half-Heusler TiNiSb was studied in r²SCAN, where its formation energy per atom equals -0.56 eV/atom.
Within PBE0, CsSbS2 in P21/c is found to have a formation energy per atom of -0.81 eV/atom.
LaIr3 in R-3m was studied in revTPSS, where its formation energy per atom equals -0.44 eV/atom.
NiAs-type PtSn was studied in HSEsol, where its formation energy per atom equals -0.71 eV/atom. Experimentally, PtSn (P63/mmc) has a formation enthalpy of -117.2 kJ/mol (298 K, direct calorimetry).
δ-Er2S3 in P21/m was studied in PBE+D3, where its formation energy per atom equals -2.17 eV/atom.
RhSi in P21/c was studied in r²SCAN, where its formation energy per atom equals -0.82 eV/atom. As measured, RhSi (P213) has a formation enthalpy of -122.17 kJ/mol.
Within vdW-DF-cx, Pd2Si in P-62m is found to have a formation energy per atom of -0.72 eV/atom. As measured, it has a formation enthalpy of -240 kJ/mol (298 K).
Ni<sub>3</sub>Sn<sub>4</sub> in C2/m, #12 was studied in r2SCAN+rVV10, corrected for spin-orbit coupling, where its formation energy per atom equals -0.21 eV/atom. In the lab, it shows a formation enthalpy of -168 kJ/mol, or -0.249 eV per atom.